Calculated properties

Crystal & Space group & System & Theory & Remark & Result & observed \\
\hline
rocksalt zirconium nitride & Fm$\bar{3}$m & - & GGA-PBE & - & volume 12 Å3/atom & volume = 11.99 Å³/atom (diffraction) \\
ZrTiS$_2$Se$_2$ & - & free-standing 2D crystal & GGA-PBE & - & IP 5.6 eV & - \\
BeBrCl & Ima2 & +1% uniaxial deformation along [001] & r2SCAN+D3(BJ) & - & maximum first-shell bond length around chlorine 2.025 Å; mean lateral strain ε$_{lat}$ -0.278 % & - \\
LiAsF$_4$ & Cmmm & at 8 GPa & GGA-PBEsol & - & unit-cell edge length a 6.349 Å; b-axis length 6.424 Å; c-axis lattice parameter 3.193 Å; crystal density 4.026 g/cm3; average nearest-neighbor distance 1.914 Å; mean Li-site bond distance (CN = 6) 1.966 Å & - \\
ScBi$_2$FeO$_6$ & R3 & - & GGA-PBE & doubtful & conduction-band effective mass 3.70 m_0 & - \\
Hf2Zr3S10 & - & sheet, -2.4% biaxial strain in its plane & GGA-PBE & without LO-TO splitting & highest optical phonon frequency at Γ 346 1/cm & - \\
Re$_2$S$_3$Se & P3m1 & - & PBE+D3(BJ) & - & volume 17 Å3/atom & - \\
LiMgSb & P4/nmm & - & GGA-PBEsol & - & formation energy from the elements -0.5 eV atom⁻¹ & - \\
K$_2$As$_2$SnS$_6$ & P$\bar{3}$ & at the lattice parameters of Tl$_2$As$_2$SnS$_6$ & DFT-LDA & - & calculated smallest valence-to-conduction band gap at the same k-point 1.500 eV & - \\
anatase HfO2 & I41/amd & - & SevenNet-0 (machine-learned potential) & - & elastic modulus C$_{44}$ 30.06 GPa; ν$_{VRH}$ 0.374; longitudinal sound velocity v$_l$ (polycrystalline) 5.397 km/s; transverse acoustic velocity v$_T$ in polycrystalline form 2.422 km/s; elastic Debye temperature θ$_D$ 335.7 K & HfO2 (P21/c): Debye temperature = 484 K (polycrystal, from elastic constants, from sonic-resonance elastic moduli); HfO2 (phase not stated): Poisson's ratio = 0.2 \\
Pb$_2$NbZrO$_6$ & P4/mmm & - & DFT-LDA & doubtful: it includes the strain energy of another functional's geometry & formation energy from the elements -2.6 eV atom⁻¹ & - \\
FePtNi$_6$ & P4/mmm & under biaxial strain of -0.5% in the (110) plane & GGA-PBEsol & - & volume 11 Å3/atom & - \\
Bi4SSe2Te3 & - & sheet & revPBE+D3(BJ) & doubtful & IP 5.5 eV & - \\
Eu$_2$Bi$_2$O$_5$ & P2$_1$/c & - & PBE+U & - & volume 18 Å3/atom & - \\
Ge$_3$Si$_5$ & Amm2 & under biaxial strain of +2% in the (100) plane & Tersoff (force field) & - & volume 22 Å3/atom & - \\
ZrSi$_3$C$_2$Ge$_2$ & Cm & - & GGA-PBE & - & average DOS within approximately ±0.2 eV of the Fermi level 0.133 states/eV per atom & - \\
InGaAl₂O₆ & Cm & - & PBE+D4 & doubtful: it includes the strain energy of another functional's geometry & formation energy from the elements -2.4 eV atom⁻¹ & - \\
CuCo3 & P-6m2 & +1.12% shear strain between [1-100] and [0001] & MACE-MPA-0 (machine-learned potential) & - & elastic strain energy 0.265 meV atom⁻¹; σ$_{shear}$ 0.676 GPa & - \\
KMgScH$_6$ & P$\bar{6}$m2 & - & HSE & - & calculated smallest valence-to-conduction band gap at the same k-point 2.250 eV & - \\
Mo$_6$CoAg & Pm$\bar{3}$ & under biaxial strain of -0.8% in the (001) plane & SevenNet-l3i5 (machine-learned potential) & - & volume 15 Å3/atom & - \\
hexagonal diamond Si & P63/mmc & +2.4% uniaxial strain along [1-100], other dimensions held & GW (G0W0@PBE) & - & calculated bandgap energy 0.8 eV & unstrained Si (4-layer polytype, P63/mmc): band gap = 1.2 eV (optical transmission) \\
cubic SrTiO3 & Pm-3m & - & GW (G0W0@PBE) & - & calculated bandgap energy 3.5 eV & band gap = 3.25 eV (cubic perovskite) \\
TaW3 & Ama2 & +0.75% uniaxial strain along [001] & GGA-PBE & - & volume 17 Å3/atom & - \\
marcasite iron ditelluride & - & +2% strain along the [010] axis, no transverse cell relaxation & GGA-PBE & - & lowest zone-centre optic mode frequency (negative when imaginary) 108.8 1/cm & - \\